Simulation summary

| Formula | Symmetry | System | Functional | Remark | Result | experiment |
|---|---|---|---|---|---|---|
| cubic Li₂AgBi | Fm3̄m | - | DFT (LDA) | - | electronic DOS in a window of about ±0.2 eV centered on the Fermi energy 0.297 states/eV per atom; Fermi-surface average of vF 7.832 10⁵ m/s | - |
| L12 LiAu₃ | - | using the NiAu₃ cell parameters | rSCAN | doubtful | electronic DOS in a window of about ±0.2 eV centered on the Fermi energy 0.290 states/eV per atom; Fermi-surface average of vF 7.871 10⁵ m/s | - |
| trigonal TiS₂ (titanium disulfide) | P3̄m1 | - | LDA (VWN) | - | electronic DOS in a window of about ±0.2 eV centered on the Fermi energy 0.209 states/eV per atom; Fermi-surface average of vF 3.590 10⁵ m/s | - |
| tetragonal Mn₆Hg₂CN | P4/mmm | - | DFT-PBE | - | electronic DOS in a window of about ±0.2 eV centered on the Fermi energy 0.658 states/eV per atom; near-EF spin polarization -40.07 %; maximum local spin moment 3.201 μ_B | - |
| Cu5Sn | P-6m2 | - | DFT-PBEsol | - | electronic DOS in a window of about ±0.2 eV centered on the Fermi energy 0.332 states/eV per atom; directionally averaged bare plasma frequency 7.723 eV; intraband plasma energy for polarisation parallel to the basal plane 7.912 eV; c-axis unscreened plasma energy 7.329 eV; mean ρ0 × λ over crystal directions 8.637 10⁻¹⁶ Ω m²; ρλ perpendicular to the c-axis 8.295 10⁻¹⁶ Ω m² | - |
| orthorhombic Cu₄In₃Sn | Pmm2 | uniaxially strained by +2.4% along [001], zero transverse strain | DFT-PBE | - | electronic DOS in a window of about ±0.2 eV centered on the Fermi energy 0.327 states/eV per atom; uniaxial normal stress (compression negative) 3.095 GPa | - |
| trigonal In₂GaSb₃ | P3m1 | - | optB88-vdW | doubtful | electronic DOS in a window of about ±0.2 eV centered on the Fermi energy 0.025 states/eV per atom | - |
| cubic Ti₃ScN | Pm3̄m | external pressure of 1.5 GPa | DFT-PBEsol | - | electronic DOS in a window of about ±0.2 eV centered on the Fermi energy 1.103 states/eV per atom | - |
| tetragonal NaAlSi | P4/nmm | - | DFT-PBEsol | doubtful | electronic DOS in a window of about ±0.2 eV centered on the Fermi energy 0.140 states/eV per atom | - |
| trigonal TaNbCN | P3m1 | - | DFT-PBEsol | - | electronic DOS in a window of about ±0.2 eV centered on the Fermi energy 0.396 states/eV per atom; Fermi-surface average of vF 4.626 10⁵ m/s | - |
| monoclinic PtPd₂NiSi₄ | Pm | under biaxial strain of -0.75% in the (001) plane | DFT (LDA) | - | electronic DOS in a window of about ±0.2 eV centered on the Fermi energy 0.301 states/eV per atom; elastic strain energy 1.262 meV/atom; average in-plane stress (tensile positive) -2.006 GPa | - |
| tetragonal TiV₂N₃ | I4/mmm | - | WC | - | electronic DOS in a window of about ±0.2 eV centered on the Fermi energy 0.709 states/eV per atom | - |
| trigonal V₂SSe₃ | P3m1 | under biaxial strain of +1% in the (0001) plane | PBE+D3(BJ) | - | electronic DOS in a window of about ±0.2 eV centered on the Fermi energy 0.385 states/eV per atom; near-EF spin polarization -37.25 %; maximum local spin moment 0.835 μ_B; elastic strain energy 1.829 meV/atom; average in-plane stress (tensile positive) 1.790 GPa | - |
| hexagonal LaRu₃Si₂ | P6/mmm | under biaxial strain of +1.5% in the (0001) plane | DFT-PBE | - | electronic DOS in a window of about ±0.2 eV centered on the Fermi energy 0.822 states/eV per atom; elastic strain energy 3.489 meV/atom; average in-plane stress (tensile positive) 1.632 GPa | - |
| trigonal SnGeTe₄ | P3̄m1 | - | DFT-r2SCAN | doubtful | electronic DOS in a window of about ±0.2 eV centered on the Fermi energy 0.715 states/eV per atom | - |
| ThIr2 | Fd-3m | - | DFT-r2SCAN | - | electronic DOS in a window of about ±0.2 eV centered on the Fermi energy 0.911 states/eV per atom; GH 80.79 GPa; VRH-averaged elastic modulus E 215.6 GPa; elastic stiffness c11 294.5 GPa; elastic stiffness c12 177.7 GPa; elastic stiffness c44 100.4 GPa | - |
| rocksalt vanadium carbide | - | under biaxial strain of +0.8% in the (001) plane | DFT-r2SCAN | - | electronic DOS in a window of about ±0.2 eV centered on the Fermi energy 0.551 states/eV per atom; Fermi-surface average of vF 4.798 10⁵ m/s; elastic strain energy 2.522 meV/atom; average in-plane stress (tensile positive) 5.693 GPa | - |
| rhombohedral Pd₆GeBi | R3̄m | under biaxial strain of +3% in the (0001) plane | DFT-r2SCAN | - | electronic DOS in a window of about ±0.2 eV centered on the Fermi energy 0.550 states/eV per atom; average in-plane stress (tensile positive) 6.279 GPa | - |
| orthorhombic LuYZrTa | Pmm2 | external pressure of 2 GPa | PW91 | - | electronic DOS in a window of about ±0.2 eV centered on the Fermi energy 1.016 states/eV per atom; Fermi-surface average of vF 2.477 10⁵ m/s | - |
| tetragonal Ba₂CeCrS₆ | P4/mmm | - | r2SCAN+rVV10 | doubtful | electronic DOS in a window of about ±0.2 eV centered on the Fermi energy 0.439 states/eV per atom | - |
| orthorhombic Ba₃Al₂In₂ | Immm | - | vdW-DF-C09 | - | electronic DOS in a window of about ±0.2 eV centered on the Fermi energy 1.124 states/eV per atom; GH 11.22 GPa; VRH-averaged elastic modulus E 29.87 GPa; Poisson's ratio (Hill) 0.331; longitudinal sound velocity vl (polycrystalline) 3.086 km s⁻¹; polycrystalline shear wave velocity 1.550 km s⁻¹ | - |
| CuBiO2 | R-3m | - | WC | doubtful | electronic DOS in a window of about ±0.2 eV centered on the Fermi energy 0.117 states/eV per atom | - |
| trigonal TiMoCN | P3m1 | uniaxially strained by +1% along [0001] | DFT (LDA) | - | electronic DOS in a window of about ±0.2 eV centered on the Fermi energy 0.888 states/eV per atom; Fermi-surface average of vF 2.590 10⁵ m/s | - |
| trigonal CdCu₃O₄ | P3m1 | - | DFT-PBE | - | electronic DOS in a window of about ±0.2 eV centered on the Fermi energy 0.994 states/eV per atom; near-EF spin polarization -20.70 %; maximum local spin moment 0.355 μ_B | - |
| orthorhombic CoVSe₄ | Cmmm | external pressure of 2.5 GPa | BLYP | - | electronic DOS in a window of about ±0.2 eV centered on the Fermi energy 1.052 states/eV per atom | - |
| tetragonal Sr₃Hf₃In₂C₂ | P4̄m2 | - | DFT (LDA) | - | electronic DOS in a window of about ±0.2 eV centered on the Fermi energy 0.352 states/eV per atom | - |
| B33 ZrNi | - | - | DFT-PBEsol | - | electronic DOS in a window of about ±0.2 eV centered on the Fermi energy 0.714 states/eV per atom; Fermi-surface average of vF 3.181 10⁵ m/s; temperature of fusion (T_fus) 1499 K | melting point = 1533 K (quoted from the Ni-Zr phase diagram) |
| tetragonal Nb₄N₃ | - | under biaxial strain of +3% in the (001) plane | PW91 | - | electronic DOS in a window of about ±0.2 eV centered on the Fermi energy 0.432 states/eV per atom | - |
| trigonal Co₅Pt₂Cu | P3m1 | - | LDA (VWN) | - | electronic DOS in a window of about ±0.2 eV centered on the Fermi energy 0.891 states/eV per atom; near-EF spin polarization -59.63 %; maximum local spin moment 1.843 μ_B | - |
| tetragonal TaTiRu₂ | P4/mmm | under biaxial strain of -3% in the (100) plane | DFT-PBEsol | - | electronic DOS in a window of about ±0.2 eV centered on the Fermi energy 0.774 states/eV per atom; elastic strain energy 25.46 meV/atom; average in-plane stress (tensile positive) -8.162 GPa | - |
| tetragonal YNi₂B₂C (yttrium nickel borocarbide) | I4/mmm | external pressure of 9 GPa | DFT (LDA) | - | electronic DOS in a window of about ±0.2 eV centered on the Fermi energy 0.448 states/eV per atom | - |
| hexagonal WMoCo₆ | P6̄m2 | external pressure of 5 GPa | DFT-PBE | - | electronic DOS in a window of about ±0.2 eV centered on the Fermi energy 0.711 states/eV per atom; near-EF spin polarization -5.24 %; maximum local spin moment 0.308 μ_B | - |